Calculated properties

With GGA-PBEsol, we obtain for YPdRhGe₂ (I4̄m2, #119) a volume of 17.3 Å³/atom.
With r²SCAN, we obtain for hafnium monosulfide (P6₃/mmc, #194) a volume of 17.0 Å³/atom.
With GGA-PBEsol, we obtain for TiPtCu₄ (F4̄3m, #216) a volume of 12.5 Å³/atom.
With GGA-PBEsol, we obtain for Cu2SnSSe2 (Cmc21) a volume of 21.7 Å³/atom.
With r²SCAN, we obtain for ZnSiAsP (I2₁2₁2₁, #24) a volume of 20.1 Å³/atom.
With SG4, we obtain for Ti2VSi2Ge (Cmmm) a volume of 14.0 Å³/atom.
With PET-OMat-S+D3(BJ) (machine-learned potential), we obtain for sulphur (Cmcm, #63) (remark: doubtful: it relaxed to a cell whose proportions differ from the given one's by over 8%) a volume of 22.6 Å³/atom. Experiment gives S (Fddd) a volume of 25.32 Å³/atom (diffraction).
With r2SCAN+D3(BJ), we obtain for wurtzite zinc(II) oxide (P6₃mc, #186) a volume of 11.7 Å³/atom. Measurements on it find a volume of 11.90 Å³/atom (298 K, diffraction).
With GGA-PBEsol, we obtain for Ti3AuZn2 (P4mm) a volume of 15.5 Å³/atom.
Calculations on GaB2N2P (I-4m2) with PBEsol+D3 yield a volume of 9.6 Å³/atom.
Calculations on TiMoN (P4/nmm, #129) with GGA-PBEsol yield a volume of 11.6 Å³/atom.
With GGA-PBEsol, we obtain for Be4CdS5 (I-4m2) a volume of 15.9 Å³/atom.
With Stillinger-Weber (force field), we obtain for ZnHgSe₂ (Cm, #8) a volume of 25.3 Å³/atom.
With r²SCAN, we obtain for Sc₆Al₂CN (Fm3̄m, #225) a volume of 17.6 Å³/atom.
With PET-MAD-S 1.6 (machine-learned potential), we obtain for L10 PtPd (P4/mmm) a volume of 15.1 Å³/atom.
With GGA-PBEsol, we obtain for Al₂AsSb (Pmn2₁, #31) a volume of 25.8 Å³/atom.
With GGA-PBEsol, we obtain for silver tetrathiophosphate (Pmn2₁, #31) ((100) biaxial strain, ε = -1%) a volume of 20.5 Å³/atom. In experiments on unstrained Ag3PS4 (Pmn21), the volume is 21.32 Å³/atom (diffraction).
With r2SCAN+D3(BJ), we obtain for MgPtO₃ (R3c, #161) a volume of 10.4 Å³/atom.
With OFR2, we obtain for RhCu₂Zn₄ (I4/mmm, #139) a volume of 14.1 Å³/atom.
With PET-MAD-S 1.6 (machine-learned potential), we obtain for Y₂In₃Ga₃N₈ (P3m1, #156) a volume of 14.6 Å³/atom.
Calculations on IrPTe (P2₁3, #198) with PET-MAD-S 1.6 (machine-learned potential) yield a volume of 18.6 Å³/atom.
With r2SCAN+D3(BJ), we obtain for phosphorus (Amm2, #38) a volume of 21.1 Å³/atom. When P (Cmce) is measured, the volume is 19.03 Å³/atom (293 K, diffraction).
Calculations on SrCaLa₄C₂Sn₂ (I4/mmm, #139) with GGA-PBEsol yield a volume of 27.0 Å³/atom.
Calculations on magnesium cyanamide (R3̄m, #166) ((0001) biaxial strain, ε = +2.25%) with LDA yield a volume of 10.8 Å³/atom.